Simulation summary

We ran DFT-HSE06 on MgZnO2 (space group Pmmn) (at 4 GPa) and found that its computed E_g (direct) is 4.926 eV. In the lab, MgZnO2 (alloy, P63mc) shows a band gap of 4.5 eV (film).
We ran HSE06+D3 on oxygen difluoride (space group I4_1/amd) (remark: doubtful: two programs disagree under rVV10) and found that its computed E_g (direct) is 6.055 eV.
When LaLuSe3 (space group Pnma) is calculated with DFT-HSE06, the computed E_g (direct) is 2.892 eV.
We ran HSE12 on cadmium metastannate (space group P2_1/m) and found that its computed E_g (direct) is 2.914 eV. Experiment gives CdSnO3 (Pnma) a band gap of 3.0 eV (powder).
We ran LC-ωPBE on Hf2N2Se (space group P-3m1) and found that its computed E_g (direct) is 7.480 eV.
When Cd2MgSTe2 (space group P3m1) is calculated with DFT-r2SCAN, the computed E_g (direct) is 0.925 eV.
When alpha-SnS (space group Pnma) (+3% biaxial strain in the (001) plane, other dimensions held) is calculated with HISS, the computed E_g (direct) is 2.295 eV, the strain energy E_s is 8.867 meV atom⁻¹ and the mean in-plane stress (negative in compression) is 1.704 GPa. Experimentally, unstrained SnS (orthorhombic, Pnma) has a smallest direct gap of 1.3 eV (approximate).
When Ag3SiF7 (space group Cm) (under biaxial strain of +4.5% in the (100) plane) is calculated with DFT-PBEsol, the computed E_g (direct) is 1.585 eV.
We ran DFT-PBEsol on MgS2 (space group Pnnm) and found that its computed E_g (direct) is 1.873 eV.
When NbOsP (space group F-43m) is calculated with HSE12, the computed E_g (direct) is 2.494 eV, the G_Hill is 92.89 GPa, the VRH Young's modulus is 247.6 GPa, the elastic tensor component C11 is 342.3 GPa, the elastic tensor component C12 is 198.2 GPa and the elastic tensor component C44 is 110.1 GPa.
When Cs2PdH2 (space group I4/mmm) is calculated with DFT-HSE06, the computed E_g (direct) is 2.063 eV.
When beryllium oxide (space group F-43m) (under biaxial strain of -1.5% in the (001) plane) is calculated with DFT-HSE06, the computed E_g (direct) is 9.634 eV. In the lab, unstrained BeO (P63mc) shows a band gap of 10.59 eV (ground-state structure, not zinc-blende).
We ran DFT-HSE06 on Sr2MgTeO6 (space group C2/m) (in the Sr2PdTeO6 lattice) and found that its computed E_g (direct) is 3.907 eV.
We ran HISS on Mg2V2O7 (space group P-1) (-0.8% uniaxial strain along [100]) and found that its computed E_g (direct) is 5.056 eV.
We ran PBEsol+D3(BJ) on InGa3P3As (space group Cm) and found that its computed E_g (direct) is 0.919 eV.
When Al5Bi2As2Sb (space group R3m) is calculated with B1WC, the computed E_g (direct) is 0.685 eV.